revPBE+D3 run on Sr2YTaO6 (P21/c, #14) finished: volume = 14.1 Å³ per atom [experiment: volume = 14.04 Å³/atom (293 K, diffraction)]
r²SCAN run on GdMnO3 (Pnma) finished: volume = 11.6 Å³ per atom [experiment: volume = 11.59 Å³/atom (diffraction)]
SCAN run on half-Heusler ErPdBi finished: volume = 23.8 Å³ per atom
GGA-PBE run on Rb3Sb2Br9 (P-3m1) finished: volume = 39.2 Å³ per atom [experiment: volume = 37.89 Å³/atom (diffraction)]
RPBE run on Hg3AsS4Br (P63mc, #186) (remark: it relaxed far from the starting structure) finished: volume = 37.3 Å³ per atom
r²SCAN+D4 run on Fe3Al (Fm-3m) finished: volume = 12.0 Å³ per atom
r²SCAN run on YAu2 (I4/mmm, #139) finished: volume = 20.9 Å³ per atom
revTPSS run on Ce3Pd3Bi4 (I-43d, #220) finished: volume = 24.4 Å³ per atom
rVV10 run on LuRh2 Laves phase finished: volume = 17.8 Å³ per atom [experiment: volume = 17.04 Å³/atom (diffraction)]
revPBE+D3 run on SrMgF4 (P21, #4) finished: volume = 13.8 Å³ per atom [experiment: volume = 13.20 Å³/atom (150 K, diffraction)]
vdW-DF2 run on ZnSeO3 (Pbca) finished: volume = 14.7 Å³ per atom [experiment: volume = 13.40 Å³/atom (diffraction)]
r²SCANh run on Zr2Ag (I4/mmm) finished: volume = 21.3 Å³ per atom [experiment: volume = 21.08 Å³/atom (diffraction)]
SCAN run on MoI2 (Cmce, #64) finished: volume = 37.3 Å³ per atom [experiment: volume = 34.64 Å³/atom (diffraction)]
revPBE run on BiSeI (Pnma, #62) (remark: it relaxed far from the starting structure) finished: volume = 57.2 Å³ per atom [experiment: volume = 32.34 Å³/atom (293 K, diffraction)]
revPBE run on FeB-type YNi (Pnma, #62) finished: volume = 20.8 Å³ per atom [experiment: volume = 20.34 Å³/atom (diffraction)]
GGA-PBEsol run on laurite (RuS2) finished: volume = 14.5 Å³ per atom [experiment: volume = 14.72 Å³/atom (diffraction)]